tetragonal OSbTaY in P4/nmm, no. 129; SevenNet-l3i5 (machine-learned potential); min. optical phonon freq. at Γ (imag. as negative): 57.44 cm-1
orthorhombic AuKS in Pnma, no. 62; evGW0@r2SCAN; calculated energy band gap: 3.5 eV
rhombohedral Mg2Sn3 in R-3m, no. 166, at the lattice parameters of Mg2In3; GGA-PBEsol; min. optical phonon freq. at Γ (imag. as negative): 26.58 cm-1
δ-NW in P-6m2, no. 187; HSE; mean density of states in a window of roughly ±0.4 eV centred on EF: 0.378 states/eV per atom
rhombohedral BaPbTe2 in R3m, no. 160; GGA-PBEsol; orientationally averaged effective hole mass (harmonic average): 0.853 m_e; arithmetic mean of the Voigt and Reuss shear moduli: 17.43 GPa; modulus of elasticity (Hill average): 45.14 GPa; C11: 51.92 GPa; C12: 26.02 GPa
hexagonal AgBa2LiP2 in P-6m2, no. 187; vdW-DF-cx; V/N: 25 A^3/atom
CuReO4 in I-4; HSE; calculated energy band gap: 3.1 eV
orthorhombic Al2GaInP4 in Pmm2, no. 25; HSE; energy relative to the composition-weighted average of InGa3P4 and InAl3P4 in their Pmm2 forms: 0.147 meV per atom
orthorhombic B2C2Mg in Pnnm, no. 58; GGA-PBEsol; V/N: 9 A^3/atom
trigonal F2O6P2Ti in P-3m1, no. 164, ε_biax = -1.5% in the (0001) plane; rVV10 (remark: without LO-TO splitting); highest phonon wavenumber at q = 0 (without LO–TO splitting): 1137 cm-1
cubic Cl6Cs2NaRh in Fm-3m, no. 225; PET-MAD-S 1.6 (machine-learned potential); bulk modulus B0: 25 GPa
hexagonal AlC2MgW4 in P-6m2, no. 187; GGA-PBEsol; bulk modulus B0: 193 GPa
rhombohedral ClCsO3 in R3m, no. 160, at the lattice parameters of CsO3Br; HSE; average nearest-neighbor distance ⟨dNN⟩: 1.839 angstrom; average Cl-site bond length (3 nearest neighbors): 1.474 angstrom
rhombohedral Br2CaZn in R-3m, no. 166; WC; C44: -2.22 GPa
rhombohedral Ba2LaO6Ta in R-3, no. 148, ε_biax = +1.2% in the (10-10) plane; TASK; calculated smallest direct gap: 5.026 eV
In2GaN3 in P-3m1, -1.5% uniaxial strain along [0001]; QSGW; calculated smallest direct gap: 1.917 eV
tetragonal N2SrZr in P4/nmm, no. 129; HSEsol; calculated energy band gap: 2.2 eV
CuAu-ordered AlCuSe2; rVV10 (remark: without LO-TO splitting); highest phonon wavenumber at q = 0 (without LO–TO splitting): 353 cm-1
InAl2PAs2 in I-4m2; r²SCAN (remark: without LO-TO splitting); highest phonon wavenumber at q = 0 (without LO–TO splitting): 406 cm-1
cubic AlCuNiZr in F-43m, no. 216, ε_biax = -0.75% in the (001) plane; GGA-PBEsol; V/N: 14 A^3/atom
tetragonal AsGaS4 in I-4, no. 82; PET-MAD-S 1.6+D3(BJ) (machine-learned potential); V/N: 23 A^3/atom
ZrRuTe in F-43m; DFT-LDA; orientationally averaged effective hole mass (harmonic average): 0.685 m_e; arithmetic mean of the Voigt and Reuss shear moduli: 68.23 GPa; modulus of elasticity (Hill average): 179.8 GPa; C11: 259.6 GPa; C12: 116.9 GPa
monoclinic AgC2Cu in C2/m, no. 12; r²SCAN; calculated energy band gap: 0.0 eV
orthorhombic SiTaTi in Fmmm, no. 69; r²SCAN; V/N: 16 A^3/atom
tetragonal ordered Cd0.8Zn0.2Te in I-4m2, no. 119; r²SCAN; a: 4.569 angstrom; cell parameter along the c axis: 32.44 angstrom; ρ_calc: 5.656 g/cm^3; average nearest-neighbor distance ⟨dNN⟩: 2.788 angstrom
tetragonal Pd2Ta5Zn4Zr in I4/mmm, no. 139; r²SCAN; V/N: 17 A^3/atom
cubic NiPd7 in Fm-3m, no. 225; TM (remark: doubtful: the run may have ended in a false, metastable or unconverged electronic or spin state); net spin moment: 0.0 μ_B/atom
Pb3SnO6 in R-3, at 3 GPa; DFT-LDA (remark: without LO-TO splitting); highest phonon wavenumber at q = 0 (without LO–TO splitting): 675 cm-1
SrCa2S3 in P-3m1; HSE; calculated smallest direct gap: 4.175 eV
orthorhombic CoMo2Rh in Pmmm, no. 47, +3.6% [001] uniaxial strain; r²SCAN; a: 2.683 angstrom; cell parameter along the b axis: 3.730 angstrom; cell parameter along the c axis: 5.548 angstrom; ρ_calc: 10.58 g/cm^3; average nearest-neighbor distance ⟨dNN⟩: 2.629 angstrom; minimum distance from Co to its nearest neighbors: 2.639 angstrom
hexagonal Cd6S5Se in P-62m, no. 189; PET-OMat-S+D3(BJ) (machine-learned potential); V/N: 21 A^3/atom
trigonal STl2 in P-3m1, no. 164; HSE; V/N: 33 A^3/atom; vs experiment: volume = 28.71 Å³/atom (diffraction)